Simulation summary

Formula, Space group, Theory, Result, measured
Ti2GeN, #194, r2SCAN, "resistivity at 300 K of a square wire 8 nm wide in r2SCAN, with any correction for spin-orbit coupling 22.8 μΩ cm; Drude lifetime of the electrons at 300 K in r2SCAN, with any correction for spin-orbit coupling 9.4 fs; phonon-limited resistivity at 77 K by Ziman's formula 1.99 μΩ cm; plasma energy in r2SCAN, with any correction for spin-orbit coupling 5.20 eV; rise of the phonon-limited resistivity with temperature at 300 K in r2SCAN, with any correction for spin-orbit coupling 0.417 % per K; ratio of the highest to the lowest resistivity by direction in r2SCAN, with any correction for spin-orbit coupling 2.72", -
sulvanite-type copper tantalum selenide, -, HSE06, calculated least direct gap 3.03 eV; calculated band gap with spin-orbit coupling 2.43 eV, "band gap = 2.43 eV (powder, optical absorption)"
Zn3Ag2Sm(11-22) surface, #191, r2SCAN, surface energy 1.28 J/m², -
In2BaSb4, #62, r2SCAN+rVV10, bulk modulus 38 GPa, -
InY3Se6, #36, DD-r2SCANH with spin-orbit coupling, excess of the least direct gap over the band gap by DD-r2SCANH 0.22 eV, -
ordered HgSn0.5Si0.5P2, #82, r2SCAN, formation energy -0.06 eV per atom, -
orthorhombic perovskite strontium zirconium oxide, #62, r2SCAN+rVV10, formation energy -3.65 eV per atom, formation enthalpy = -1767.3 kJ/mol (298 K)
GaRhSc2, #123, r2SCAN, root-mean-square Fermi velocity 5.27 10⁵ m/s; plasma frequency along a 4.57 eV; plasma frequency along b 4.57 eV; plasma frequency along c 4.79 eV, -